DFT results

BaSrBiF (P4/nmm) was studied in PET-MAD-S 1.6 (machine-learned potential), where its E_f equals -2.2 eV per atom.
LaMgAg2In2 (P-3m1, #164) was studied in optB86b-vdW, where its E_f equals -0.3 eV per atom.
Within HSE06+D3(BJ), TaZr2Se6 (P-3m1, #164) is found to have a density of states within about 0.2 eV of the Fermi energy of 0.266 states/eV per atom.
Within PBEsol, SnGe3C2 (P3m1) is found to have an E_f of 0.6 eV per atom.
Within PBEsol, Ca6Sn2NF (Fm-3m, #225) is found to have an E_f of -1.3 eV per atom.
Within TPSS, orthorhombic lead bromide (under 6 GPa pressure) is found to have a theoretical bandgap energy of 3.1 eV. In experiments on PbBr2 (Pnma) at ambient pressure, the band gap is 4.1 eV (8 K, two-photon excitation spectroscopy).
CsCl-type MnZn (constrained to the MnAl lattice) was studied in r²SCAN, where its mean NN distance equals 2.621 Å and its average distance from the Zn site to its 8 nearest neighbors equals 2.621 Å.
Within SevenNet-l3i5 (machine-learned potential), Ti2NbIr (P42/mmc, #131) is found to have a VRH shear modulus G of 34.47 GPa, an aggregate Young's modulus Y (VRH) of 97.53 GPa, an elastic stiffness coefficient c11 of 220.3 GPa, an elastic stiffness coefficient c12 of 163.0 GPa, an elastic stiffness coefficient c13 of 169.0 GPa and an elastic stiffness coefficient c33 of 292.7 GPa.
Within PBEsol, HfTi2Zn3 (P-3m1) is found to have an E_f of -0.2 eV per atom.
Nb3Fe (Fm-3m, #225) was studied in HISS, where its theoretical bandgap energy equals 0.0 eV.
Within PBEsol, Ca3MgAs2N6 (P1) is found to have a theoretical bandgap energy of 2.5 eV.
Within PET-OMat-S (machine-learned potential), Ag3Sb (Pmmn, #59) (remark: without LO-TO splitting) is found to have a highest Γ-point phonon frequency of 130 1/cm.